With DD-r2SCANH with spin-orbit coupling, we obtain for Li2MgBr4 [Fmmm] a theoretical energy gap of 6.8 eV.
With DFT (r2SCAN), we obtain for a (001)-oriented surface of Y6N7 [Cm] a specific surface energy of 0.8 J m⁻².
With hybrid DFT (HSE06), we obtain for Ba2Sr2CdSc2HfO8Te2 [I-4m2] a theoretical direct gap Eg^dir of 3.00 eV and a theoretical SOC-corrected band gap of 2.59 eV.
Calculations on In4B9N13 [P-3m1] with DFT (r2SCAN) yield a formation enthalpy of -0.9 eV/atom.
Calculations on trigonal SrGe2 with DFT (r2SCAN) yield a formation enthalpy of -0.6 eV/atom.
Calculations on SrPbIn2Ge8N14 [P3] with DFT (r2SCAN) yield a r2SCAN electronic dielectric constant of 6.02.
Calculations on Fe5Al3 [Im-3m] with DFT (r2SCAN) yield a formation enthalpy of -0.1 eV/atom.
Calculations on KBaO(OH) [Cmcm] with r2SCAN+rVV10 yield a net magnetization of 0.0 μB per atom.
Calculations on Hf2TeSe3 [P-3m1] with DFT (r2SCAN) yield a r2SCAN electronic dielectric constant of 11.88.
With DFT (r2SCAN), we obtain for Ni3Ga3Bi [P-3m1] a G of 29 GPa and a Young's modulus of 77 GPa.
Calculations on KAuIn2SeS3 [P3m1] with r2SCAN+rVV10 yield a net magnetization of 0.0 μB per atom.
Calculations on La16NiAu23Al7At [P1] with DFT (r2SCAN) yield a formation enthalpy of -0.8 eV/atom.
Calculations on the (100) surface of Ni2GeSi [P21/c] (slab: large) with DFT (r2SCAN) yield a DFT-r2SCAN adsorption energy of atomic hydrogen of -0.28 eV, a DFT-r2SCAN adsorption energy of atomic oxygen of 0.65 eV and a r2SCAN-calculated ΔΔE_ads(H − O) of -0.92 eV.
With DFT (PBEsol), we obtain for Ni2Ge2P [P21/m] an average volume per atom of 14 Å^3/atom.
Calculations on Sc2Ti2C3 [C2/m] with DFT (r2SCAN) (remark: the magnetic order is undecided) yield a maximum local magnetic moment of 0.03 μ_B, a saturation magnetisation μ_0M_s of 0.04 T and a magnitude of the spin polarization at the Fermi level of 52 %.
Calculations on Ag3Mg2O2(AsO4) [Cm] with DFT (r2SCAN) yield a G of 21 GPa and a Young's modulus of 57 GPa.
Calculations on Mg2CdN2 [P-3m1] with r2SCAN+rVV10 yield a formation enthalpy of -0.4 eV/atom.
With DFT (r2SCAN), we obtain for RuAs [Pm-3m] (remark: the magnetic order is undecided) a maximum local magnetic moment of 0.32 μ_B, a saturation magnetisation μ_0M_s of 0.14 T, a magnitude of the spin polarization at the Fermi level of 56 % and an energy of the lowest non-ferromagnetic order relative to the ferromagnetic state of 1 meV per magnetic atom.
With DFT (r2SCAN), we obtain for Rh3Se8 [R-3] a bulk modulus B of 87 GPa.
With DFT (PBEsol), we obtain for a (111)-oriented surface of CsCl-type TiRe a workfunction of 4.1 eV.
With DFT (r2SCAN), we obtain for the (010) surface of Be2PN3 [Cc] a specific surface energy of 2.4 J m⁻².
Calculations on Ni2GeMoRe2O14 [P-31c] with r2SCAN+U+rVV10 yield an average volume per atom of 12 Å^3/atom.
With DFT (r2SCAN), we obtain for a neutral vacancy on the aluminum sublattice (V_{Al}) in B2 PtAl (Al-rich) a defect formation enthalpy ΔHf of 1.4 eV.
Calculations on the (010) surface of Ta8MoN15 [C2/m] with DFT (r2SCAN) yield a specific surface energy of 1.3 J m⁻².
With DFT (r2SCAN), we obtain for YNiP2 [I-4m2] a net magnetization of 0.0 μB per atom.
With hybrid DFT (HSE06), we obtain for Mg6Se5S [C2/m] a theoretical energy gap of 2.8 eV.
Calculations on LiCuF6 [R-3] with r2SCAN+rVV10 yield a G of 21 GPa and a Young's modulus of 54 GPa.
Calculations on NaGdBr4 [P2/c] with an estimate of Ce³⁺'s light (PBEsol ΔSCF and a learned potential's force constants, scaled to measurement) yield a predicted energy of the 5d–4f luminescence of Ce³⁺ of 3.48 eV.
Calculations on NiPd3 [I4/mmm] with DFT (r2SCAN) yield a theoretical energy gap of 0.0 eV.
Calculations on Li2PbTeO6 [R-3] with r2SCAN+rVV10 yield a formation enthalpy of -1.5 eV/atom.
With DFT (r2SCAN), we obtain for Na2W2O7 [Cmce] a formation enthalpy of -2.3 eV/atom. As measured, it has a formation enthalpy of -574.8 kcal/mol (298 K).
Calculations on a (041)-oriented surface of ZrSiO [Cmcm] with DFT (r2SCAN) yield a specific surface energy of 0.9 J m⁻².